DFT results

When CoB2O4 (C2/c) is measured, a = 9.346, b = 5.62, c = 4.433 Å (on the paper's own axes). Calculations on CoB2O4 in C2/c (spins parallel) with DFT-PBEsol yield a lattice constant a of 9.355 Å, a b of 5.476 Å, a lattice parameter c of 4.384 Å, a calculated density of 4.485 g/cm^3 and a nearest-neighbor distance averaged over all atoms of 1.543 Å.
Calculations on MgZn5S4Se2 in #156 (P = 4 GPa) with AK13 yield a harmonic average of the effective mass of holes over crystal directions of 0.589 m_0.
With rSCAN, we obtain for Lu2O3 in #167 a harmonic average of the effective mass of holes over crystal directions of 1.440 m_0.
With DFT (r2SCAN), we obtain for Al2SSeTe in #1 (ordered, space group P1, 52% unlike pairs) a calculated density of 3.638 g/cm^3, a nearest-neighbor distance averaged over all atoms of 2.377 Å, a lattice constant a of 6.903 Å, a b of 6.973 Å and a lattice parameter c of 8.793 Å.
As measured, GeSe (orthorhombic, Pnma) at ambient pressure has a density of 5.6 g/cm³ (298 K). With r2SCAN+rVV10, we obtain for GeSe in F-43m (at 2 GPa) a calculated density of 4.311 g/cm^3, a nearest-neighbor distance averaged over all atoms of 2.667 Å and a shortest interatomic distance involving Ge of 2.667 Å.
Calculations on Cd2Mg3S3Se2 in Imm2 with DFT (r2SCAN) yield an atomic volume of 25.0 Å³ per atom.
With hybrid DFT (HSE06), we obtain for Cs2TiI3Cl3 in #42 a theoretical E_g^dir of 1.964 eV.
With DFT-PBEsol, we obtain for TiCo4Si3 in #139 (P = 9 GPa) a total magnetic moment per atom of 0.19 Bohr magnetons per atom.
Calculations on TaTiW4 in #12 (-1.6% strain applied along the [010] axis) with DFT-PBEsol yield a theoretical band gap of 0.00 eV.
With DFT-PBEsol, we obtain for SmScSi in #139 (+2.4% equibiaxial strain in (100), other strain components zero) a density of states within about 0.2 eV of the Fermi energy of 4.169 states/eV per atom, a near-E_F spin polarization of 91.04 %, a largest on-site spin moment of 5.480 μ_B, a strain-induced change in total energy of 10.46 meV per atom and a direction-averaged in-plane stress σ_ip (positive for tension) of 2.945 GPa.
Experiment gives unstrained HgS (P3221) a band gap of 2.0 eV. Calculations on cinnabar (HgS) (shear strain of +1.5% between the [1-100] and [11-20] directions) with GW (G0W0 from r2SCAN) yield a theoretical band gap of 2.76 eV.
With DFT-PBEsol, we obtain for MnPd2Li in #225 a lattice constant a of 6.012 Å, a calculated density of 8.399 g/cm^3 and a nearest-neighbor distance averaged over all atoms of 2.603 Å.
With SevenNet-0 (machine-learned potential), we obtain for Al3Ga2P2As3 in #8 a shear modulus (VRH average) of 33.91 GPa, a Hill-averaged Young's modulus of 88.39 GPa, a VRH Poisson's ratio of 0.303, a Vickers hardness (empirical model) of 5.121 GPa, a polycrystalline longitudinal sound velocity of 5.655 km s⁻¹ and a S-wave velocity of the polycrystalline material of 3.005 km s⁻¹.
With PET-OMat-S+D3(BJ) (machine-learned potential), we obtain for Ba2Au4Sn2SeS5Te2 in P1 a bulk modulus B of 29 GPa.
Calculations on C8H8BrNS2 in P21 with rVV10 yield a theoretical E_g^dir of 1.690 eV.
With DFT (r2SCAN), we obtain for Ag2HgGeSe2Te2 in #42 a theoretical band gap of 0.00 eV.
Calculations on ZrSe2O6 in #164 with DFT (LDA) yield an atomic volume of 14.9 Å³ per atom.
Calculations on Sr2CaMgCu4Sb4 in C2/m (+0.5% biaxial strain in the (001) plane) with hybrid DFT (HSE06) yield a density of states within about 0.4 eV of the Fermi energy of 0.053 states/eV per atom.
Calculations on GeSb2Te4 in #160 (shear strain of +1.5% between the [1-100] and [0001] directions) with r2SCAN+rVV10 yield a strain-induced change in total energy of 0.306 meV per atom and a shearing stress (τ) of 0.222 GPa.
Calculations on Nb3Ni2 in P63/mmc with HSEsol yield a density of states within about 0.2 eV of the Fermi energy of 0.816 states/eV per atom.
Calculations on MgPd4Ag4 in #139 with DFT-PBEsol yield an atomic volume of 15.6 Å³ per atom.
Calculations on CaYLi2In2 in P-3m1 with hybrid DFT (HSE06) yield a density of states within about 0.2 eV of the Fermi energy of 0.482 states/eV per atom.
Calculations on RuPdSb in #216 with hybrid DFT (HSE06) yield a density of states within about 0.2 eV of the Fermi energy of 0.418 states/eV per atom, a Fermi velocity averaged over the Fermi surface of 7.157 10⁵ m/s, a shear modulus (VRH average) of 57.91 GPa, a Hill-averaged Young's modulus of 155.9 GPa, an elastic stiffness constant C11 of 246.9 GPa and an elastic stiffness constant C12 of 129.9 GPa.
With DFT (r2SCAN), we obtain for Ti5N4 in #87 a theoretical band gap of 0.00 eV.